With r²SCAN+rVV10, we obtain for GaPtSc2 in #123 an E_f of -1.01 eV per atom.
Calculations on Fe3TiHfSb2 in #160 with HSE06 yield a density of 10.04 g/cm^3, a mean distance to the closest neighbouring atom of 2.559 angstrom, an a of 4.200 angstrom, a c-axis length of 20.71 angstrom and a first-shell ⟨d⟩ at the Sb site of 2.705 angstrom.
With SCAN+rVV10, we obtain for In2Al3AsP4 in R3m (+0.8% biaxial strain in the (0001) plane) a calculated direct gap E_g,dir of 1.505 eV.
With r2SCAN, we obtain for Sn4Cu2Ag in #166 a mean atomic volume of 21.4 Å³ per atom.
With PBEsol, we obtain for D0a Pt3Nb (-1% biaxial strain in the (100) plane) a mean atomic volume of 15.2 Å³ per atom. As measured, unstrained Pt3Nb (P21/m) has a volume of 15.35 Å³/atom (diffraction).
Calculations on PbBeZnSe3 in P3m1 with GLLB-SC yield an effective mass of electrons of 0.62 m_e.
Calculations on indium oxide bromide in #59 with rev-vdW-DF2 yield a mean atomic volume of 21.7 Å³ per atom.
Calculations on Hg3CdZnS2Te3 in #6 (-0.5% biaxial strain in the (001) plane) with SOGGA yield a strain energy per atom of 0.424 meV atom⁻¹ and a mean biaxial stress (tension positive) of -0.414 GPa.
With GFN1-xTB (tight binding), we obtain for SnGeSi4N8 in #6 (remark: without LO-TO splitting) a highest optical phonon frequency at Γ of 909 cm-1.
With PET-OMAD-S (machine-learned potential), we obtain for L12 TiPt3 in Pm-3m (+1% uniaxial strain along [001]) a strain energy per atom of 1.103 meV atom⁻¹ and a uniaxial stress (+ tensile, − compressive) of 2.394 GPa.
With PBEsol, we obtain for CdBe2BaB2O6F2 in #147 an effective mass of electrons of 0.63 m_e.
Calculations on C6H4BCl3N2S in #12 with r²SCAN+D3(BJ) (remark: doubtful) yield a directional harmonic mean hole mass ⟨1/m_h*⟩⁻¹ of 2.479 m_e.
Calculations on BiLiBaTe3 in #11 with r2SCAN yield an average Li-site bond length (6 nearest neighbors) of 2.902 angstrom.
Calculations on ZrBa2S2Te2 in #139 (+1.5% uniaxial strain along [001]) with LDA yield a calculated E_gap of 0.00 eV.
With GW (G₀W₀@HSE06), we obtain for Sn2CdPb2S5 in #160 a calculated direct gap E_g,dir of 0.610 eV.
With WC, we obtain for CdRhSr2N in #123 a compression modulus of 76 GPa.
Calculations on SnLi2GeSe4 in #8 with PBE0 yield a calculated E_gap of 2.75 eV.
Calculations on Cr3AlN2 in P63/mmc with PBEsol+DMFT yield a largest lasting magnetic moment of any d shell in the paramagnetic regime of 2.624 Bohr magnetons and a largest instantaneous d-shell moment m_inst of 2.949 Bohr magnetons.
With HSE06, we obtain for CaLaGaPb in Amm2 a min. optical phonon freq. at Γ (imag. as negative) of 66.69 cm-1.
Calculations on HgCa2O3 in #71 with PBEsol yield a compression modulus of 118 GPa.
Calculations on wurtz-stannite GaCd2AgS4 (-4.5% biaxial strain in the (001) plane) with GLLB-SC yield an effective mass of electrons of 0.17 m_e.
Calculations on Mn2Pd4InP in R-3m with HSE06 yield a magnetic moment per atom of 1.16 μ_B/atom.
With PBEsol, we obtain for Hg3Pb3SeTe5 in #8 a density of 7.787 g/cm^3, a mean distance to the closest neighbouring atom of 2.846 angstrom, an a of 17.00 angstrom, a lattice parameter b of 4.551 angstrom, a c-axis length of 11.14 angstrom and a β (conventional cell) of 106.1 degrees.
Calculations on Pd3PtFe4 in #123 (on the lattice of Fe4CoPd3) with PBEsol+DMFT yield a largest lasting magnetic moment of any d shell in the paramagnetic regime of 2.730 Bohr magnetons and a largest instantaneous d-shell moment m_inst of 2.886 Bohr magnetons.